DFT results

When Ni₃Cu₉La₂As₇ (P6̄, hexagonal) is calculated with PBE, the formation energy is -0.30 eV per atom.
We ran PW91 on ReMoSe₄ (P6̄m2, hexagonal) (remark: doubtful: it includes the strain energy of another functional's geometry) and found that its formation energy is -0.38 eV per atom.
When ZrHfGe₂O₈ (C2/m, monoclinic) is calculated with r2SCAN+D3(BJ) (remark: doubtful: it includes the strain energy of another functional's geometry), the formation energy is -2.56 eV per atom.
When 24R-SiC (R3m, rhombohedral) is calculated with PBE (remark: doubtful: it includes the strain energy of another functional's geometry), the formation energy is -0.27 eV per atom. Experiment gives SiC (phase not stated) a formation enthalpy of -65.3 kJ/mol (298 K).
When RuMoWO₉ (P4mm, tetragonal) is calculated with r2SCAN+rVV10 (remark: doubtful: it includes the strain energy of another functional's geometry), the formation energy is -1.68 eV per atom.
We ran MACE-MPA-0 (machine-learned potential) on W₇Al (Cmmm, orthorhombic) and found that its formation energy is 0.00 eV per atom.
We ran PBEsol on MoTiN₂ (C2/m, monoclinic) and found that its formation energy is -1.17 eV per atom.
We ran LAK on ordered Hf₀.₅Ti₀.₅O₂ (Pmmm, orthorhombic) (remark: doubtful: it includes the strain energy of another functional's geometry) and found that its formation energy is -3.62 eV per atom. Measurements on HfTiO4 (orthorhombic alpha-PbO2 type, disordered, Pbcn) find a formation enthalpy of -2034 kJ/mol, or -3.513 eV/atom (powder, 298 K, oxide-melt solution calorimetry with tabulated oxide enthalpies).
We ran PBEsol on WMoO5 (Amm2) and found that its formation energy is -2.09 eV per atom.
We ran LDA on ordered Cd₀.₅Zn₀.₅S (P3m1, trigonal) (P3m1 order with 38% unlike pairs) and found that its formation energy is -0.73 eV per atom.
When ordered NiGe₀.₁₂₅Si₀.₈₇₅ (Cm, monoclinic) is calculated with PBEsol, the formation energy is -0.56 eV per atom.
When NbWS3Te (P3m1) is calculated with PBE+D3(BJ), the formation energy is -0.82 eV per atom.
When SnZrS₂Se₂ (P3m1, trigonal) is calculated with rev-vdW-DF2, the formation energy is -0.93 eV per atom.
We ran PET-OMAD-S (machine-learned potential) on WTa₃S₈ (Imm2, orthorhombic) (remark: doubtful: it includes the strain energy of another functional's geometry) and found that its formation energy is -1.08 eV per atom.
When AlInPCl (R3m, rhombohedral) is calculated with vdW-DF-cx, the formation energy is -0.61 eV per atom.
We ran LDA on MoTiBa₂O₆ (Fm3̄m, cubic) and found that its formation energy is -3.17 eV per atom.
When Ga₂AlLaO₆ (R3, rhombohedral) is calculated with r2SCAN (remark: doubtful: it includes the strain energy of another functional's geometry), the formation energy is -2.74 eV per atom.
We ran PBE on ZrCoSi (Pnma) and found that its formation energy is -0.87 eV per atom.
When B₃PAsSb (P3m1, trigonal) is calculated with PET-OMat-S (machine-learned potential), the formation energy is 0.10 eV per atom.
We ran LDA on ordered WS₁.₅Se₀.₅ (P3m1, trigonal) (remark: doubtful: it includes the strain energy of another functional's geometry) and found that its formation energy is -0.91 eV per atom.
We ran LDA on GaIn₅P₆ (P4̄m2, tetragonal) (remark: doubtful: it includes the strain energy of another functional's geometry) and found that its formation energy is -0.23 eV per atom.
When Mo3TaS8 (P-6m2) is calculated with r2SCAN (remark: doubtful: it includes the strain energy of another functional's geometry), the formation energy is -1.01 eV per atom.
When Cd₆SnSeTe₆ (Cm, monoclinic) is calculated with PBE, the formation energy is -0.32 eV per atom.
When MgSiSb2 (Pna21) is calculated with PBEsol, the formation energy is -0.01 eV per atom.